With r2SCAN+D3(BJ)+SOC, we obtain for InGeTe3 [P21/m, monoclinic] a density of electronic states g(E) within roughly 0.2 eV on either side of the Fermi level of 0.337 states/eV per atom.
With MGGAC, we obtain for Co3Ni5 [Pmm2, orthorhombic] a density of electronic states g(E) within roughly 0.4 eV on either side of the Fermi level of 0.973 states/eV per atom, a spin polarization near EF of -72.71 % and a highest spin magnetic moment among all atomic sites of 2.009 μ_B.
With PBEsol+SOC, we obtain for Ta-site Mo (Mo_Ta) in Mg2TaN3 [C2/m, monoclinic] (1 in 6) (remark: doubtful: the moment doesn't fit the electron count, so bands are partly filled on this k-mesh) a net μ_spin per cell of 0.599 μ_B, a highest spin magnetic moment among all atomic sites of 0.359 μ_B and a largest absolute orbital contribution to an atom's magnetic moment of 0.040 μ_B.
Calculations on Cu2AgSn3Sb3 [R3, rhombohedral] with HSE (remark: doubtful: it includes the strain energy of another functional's geometry) yield a mixing energy relative to CuSnSb and AgSnSb in the P3m1 structure of 12.28 meV atom⁻¹.
In the lab, BAs (F-43m) shows a refractive index of 3.04 (at 908 nm, Fabry-Perot interference). With QSGW, we obtain for cubic boron monoarsenide [F-43m, cubic] an onset energy of strong light absorption (abs. coeff. 10/μm) of 3.902 eV, a reflectivity at 589 nm of 26.48 %, a refractive index at a wavelength of 589 nm of 3.120, an extinction coefficient at 589 nm of 0.000, a refractive index at a wavelength of 193 nm of 4.838 and an extinction coefficient at 193 nm of 4.250.
With r²SCAN, we obtain for Pd-site Au (Au_Pd) (next to 8 Pd and 4 W) in WPd7 [I4/mmm, tetragonal] (1 in 28) a substitution energy of 0.71 eV.
Calculations on PdCu3 [P63/mmc, hexagonal] with r²SCAN yield a density of electronic states g(E) within roughly 0.2 eV on either side of the Fermi level of 0.329 states/eV per atom.
With r²SCAN, we obtain for TaPt2Al5 [Fmmm, orthorhombic] a density of electronic states g(E) within roughly 0.4 eV on either side of the Fermi level of 0.295 states/eV per atom.